First-principles data

tetragonal Hf2ZrGe3Sb2Te (P4/nmm) by r2SCAN+rVV10 -> shear modulus 70 GPa, Young's modulus 171 GPa
orthorhombic Be2SiC2 (Pmm2) by DFT-r2SCAN -> shear modulus 215 GPa, Young's modulus 482 GPa
cubic In7GaP8 (F-43m) by r2SCAN+rVV10 -> shear modulus 36 GPa, Young's modulus 92 GPa
monoclinic Al2Ge5O13 (P2/m) by r2SCAN+rVV10 -> shear modulus 128 GPa, Young's modulus 326 GPa
alpha-gallium oxide hydroxide (Pnma) by DFT-r2SCAN -> shear modulus 83 GPa, Young's modulus 207 GPa
AlB2-type MgB2 (P6/mmm) by DFT-r2SCAN -> shear modulus 128 GPa, Young's modulus 300 GPa; vs observed: shear modulus 115.6 GPa (polycrystal, 295 K, resonant ultrasound spectroscopy), Young's modulus 385 GPa (single crystal, 60 mN load, inclusion grains in sintered sample, nanoindentation)
orthorhombic LiAl7As6S2 (Pbam) by r2SCAN+rVV10 -> shear modulus 35 GPa, Young's modulus 89 GPa
monoclinic HfZr3Sn4O12 (Pc) by DFT-r2SCAN -> shear modulus 35 GPa, Young's modulus 84 GPa
HgCd3Ge2Si2P8 (P-4) by DFT-r2SCAN -> shear modulus 41 GPa, Young's modulus 105 GPa
cubic Ru2TaIn (Fm-3m) by DFT-r2SCAN -> shear modulus 124 GPa, Young's modulus 318 GPa
monoclinic LiY2CuSe4 (P21/c) by DFT-r2SCAN -> shear modulus 25 GPa, Young's modulus 66 GPa
triclinic AlMo6S8 (P1) by DFT-PBEsol -> shear modulus 37 GPa, Young's modulus 98 GPa
hexagonal CuBe4CoO6 (P63/mmc) by r2SCAN+U -> shear modulus 119 GPa, Young's modulus 302 GPa
orthorhombic BiAsO3 (P21212) by DFT-r2SCAN -> shear modulus 18 GPa, Young's modulus 44 GPa
rhombohedral AlGeS (R-3m) by r2SCAN+D4 -> shear modulus 25 GPa, Young's modulus 62 GPa
rhombohedral HfAl8C7 (R-3m) by DFT-r2SCAN -> shear modulus 135 GPa, Young's modulus 324 GPa
tetragonal Fe3CrO6 (I-4m2) by r2SCAN+U -> shear modulus 64 GPa, Young's modulus 170 GPa
cubic Sc3Se3S (I4132) by DFT-r2SCAN -> shear modulus 44 GPa, Young's modulus 107 GPa
hexagonal NiPt2Bi3 (P63/mmc) by DFT-r2SCAN -> shear modulus 33 GPa, Young's modulus 91 GPa
monoclinic La2Bi4O9 (C2) by r2SCAN+rVV10 -> shear modulus 32 GPa, Young's modulus 85 GPa
rhombohedral LiRhCdSn (R-3m) by r2SCAN+rVV10 -> shear modulus 35 GPa, Young's modulus 95 GPa
hexagonal Ba5Bi2O9Cl2 (P63/mmc) by DFT-r2SCAN -> shear modulus 17 GPa, Young's modulus 45 GPa
orthorhombic SrIrSi4 (Pmma) by DFT-PBEsol -> shear modulus 50 GPa, Young's modulus 129 GPa
orthorhombic SiC (carborundum) (Pbam) by DFT-r2SCAN -> shear modulus 182 GPa, Young's modulus 427 GPa; vs observed: SiC (phase not stated): shear modulus 168 GPa (298 K); SiC (α (hexagonal), P63mc): Young's modulus 440 GPa
C40 HfSn2 by DFT-r2SCAN -> shear modulus 63 GPa, Young's modulus 157 GPa
tetragonal SnSe4 (I-42d) by r2SCAN+rVV10 -> shear modulus 12 GPa, Young's modulus 28 GPa
triclinic Zn7Ge(SH)8Cl8 (P1) by DFT-r2SCAN -> shear modulus 6 GPa, Young's modulus 14 GPa
orthorhombic LaTeI (Pnma) by r2SCAN+rVV10 -> shear modulus 13 GPa, Young's modulus 36 GPa
orthorhombic Zr2O3Te (Pcca) by r2SCAN+rVV10 -> shear modulus 50 GPa, Young's modulus 123 GPa
rhombohedral ZrSn(BO3)2 (R-3) by r2SCAN+rVV10 -> shear modulus 47 GPa, Young's modulus 124 GPa
RuOs3Al4Si2 (Amm2) by DFT-r2SCAN -> shear modulus 153 GPa, Young's modulus 376 GPa
L12 Pt3Al by DFT-r2SCAN -> shear modulus 100 GPa, Young's modulus 265 GPa